Calculated properties

Calculations on ordered W0.5Mo0.5Se2 [P-6m2] with PBE+D3(BJ) yield a volume per atom of 20 Å³/atom.
Calculations on an ultrathin sheet of ordered HfS0.5Se1.5 with DFT (PBE) yield an EA of 5.0 eV.
Calculations on the tungsten ruthenium oxide WRuO4 [Cmmm] (under biaxial strain of -1% in the (010) plane) with DFT (r2SCAN) yield a DOS within ~0.2 eV of E_F of 0.407 states/eV per atom.
Calculations on 2H-AgGaO2 [P63/mmc] (-3.6% biaxial strain in the (0001) plane, other dimensions held) with PET-MAD-S 1.6+D3(BJ) (machine-learned potential) (remark: without LO-TO splitting) yield a maximum zone-center phonon frequency (no LO-TO splitting) of 735 cm-1. As measured, unstrained AgGaO2 (3-layer polytype, R-3m) has a highest zone-centre phonon of 674 cm⁻¹ (powder, Raman).
Calculations on ordered Sn0.25Si0.75C [Pmm2] with GFN1-xTB (tight binding) yield a bulk modulus B_0 of 193 GPa.
Calculations on hafnium trichloride (HfCl3) [P6_3/mcm] (1 GPa) with PBE+D3(BJ) yield a volume per atom of 24 Å³/atom.
Calculations on the niobium copper silicide Nb5Cu4Si4 [I4/m] (under biaxial strain of +1% in the (001) plane) with MACE-MPA-0 (machine-learned potential) yield an E(ε) − E(0) of 2.542 meV atom⁻¹ and a mean in-plane stress σ_∥ (positive = tensile) of 2.768 GPa.
Calculations on the Li-Ag compound LiAg7 [Fm-3m] with DFT (LDA) yield a density of 10.05 g/cm3, an avg. NN distance r_NN of 2.813 angstrom, a length of lattice vector a of 7.956 angstrom and an average distance from the Ag site to its 12 nearest neighbors of 2.813 angstrom.
Calculations on ordered ZnS0.5Se0.5 [P3m1] (under biaxial strain of +2.25% in the (0001) plane) with HSE06@PBE yield a calculated band-gap energy of 2.5 eV.
With DFT (PBE), we obtain for the erbium manganese carbide Er3MnC4 [Immm] an E_form of -0.3 eV per atom.
Calculations on the Ru-Cu-Al compound RuCuAl4 [P4/nmm] (under biaxial strain of +1% in the (001) plane) with DFT (PBEsol) yield a calculated band-gap energy of 0.0 eV.
With DFT (r2SCAN), we obtain for Ta3Ru8Al [R3m] an E_form of 0.0 eV per atom.